DFT results

| Crystal | Space group | System | Method | Calculated band gap [eV] | measured |
|---|---|---|---|---|---|
| ScN | F-43m | on the lattice of GaN | DFT-r2SCAN | 2.77 | unstrained ScN (rock salt, Fm-3m): band gap = 1.2 eV (ARPES) |
| stannite SnMnCu2S4 | - | -0.75% biaxial strain in the (100) plane | DFT-PBE | 0.00 | unstrained SnMnCu2S4 (stannite, I-42m): band gap = 1.59 eV (direct) |